DFT results

crystal  symmetry  system  expt.  theory  remark  result
scandium titanium nitride (Sc3TiN4)  Cmmm  copper interstitial  -  r²SCAN  -  single-atom copper binding energy in the host -5.42 eV; relaxation volume of one Cu interstitial 19.2 Å^3; change in total magnetization of the cell upon insertion of one Cu atom 0.00 Bohr magnetons
NaMnVO4  Pnma  -  -  r2SCAN+rVV10  -  heat of formation -2.4 eV atom⁻¹
hafnium titanium oxide (Hf7TiO16)  P-1  -  -  HSE06  -  D_calc 9.48 g cm⁻³; energy relative to competing phases 20 meV atom⁻¹
magnesium titanium oxide (Mg2Ti3O8)  P63mc  sodium interstitial  -  the study of a defect (r2SCAN, against HSE06's band edges, with one trapped carrier's self-interaction removed)  -  E_f(defect) at EF = (EV + EC)/2 for the most favorable chemical potentials -0.61 eV; interstitial incorporation energy of sodium from its elemental phase, with the Fermi level at the centre of the band gap -1.98 eV
Ag16Hg8Sn7WSe8S24  Cm  -  -  r2SCAN+rVV10  the magnetic order is undecided  net magnetization 0.0 μB per atom
intermetallic Ta2Cu  I4/mmm  (102) slab  -  r²SCAN  -  work function Φ 4.2 eV
zinc titanium oxide (Zn2Ti3O8)  P4332  -  -  r²SCAN  -  mean atomic volume 11 Å³/atom
zirconium tantalum arsenide (ZrTaAs)  I4/mmm  -  -  r²SCAN  -  net magnetization 0.0 μB per atom
intermetallic ScNi3Ga2  P63/mmc  -  -  r²SCAN  -  mean atomic volume 13 Å³/atom
Hg7Cd24RuTe32  P-42m  -  -  r2SCAN+rVV10  -  D_calc 6.26 g cm⁻³; cohesive energy per atom 2.32 eV atom⁻¹
Mg2GeO4  P4122  -  Mg2GeO4 (spinel, Fd-3m): optical gap 5.1 eV (film, spectroscopic ellipsometry)  r2SCAN+U  -  calculated Eg (direct) 4.60 eV
Mo5GeB2  I4/mcm  (112) slab  -  r²SCAN  -  surface energy σ 2.7 J m⁻²
indium bismuth telluride (In4BiTe2)  I41/amd  -  -  r2SCAN+rVV10  -  heat of formation -0.1 eV atom⁻¹
yttrium aluminum tungsten oxide (Y11Al20WO48)  F222  -  -  r²SCAN  -  heat of formation -3.5 eV atom⁻¹
Ba2GeTe2Se2  P21/m  -  volume 33.13 Å³/atom (diffraction)  r2SCANh  -  mean atomic volume 35 Å³/atom
magnesium cadmium telluride (MgCdTe2)  P-4m2  -  -  r²SCAN  -  m*_DOS,e 0.16 m_0; hole density-of-states effective mass 1.92 m_0; closest approach in energy of the next band to the lowest conduction band in the vicinity of the CBM 1.06 eV; effective electron mass mn* in the direction of lowest mass 0.16 m_0; electron effective mass in the heaviest direction 0.18 m_0; energy of the lowest opposite-spin conduction state above the conduction band minimum 0.00 eV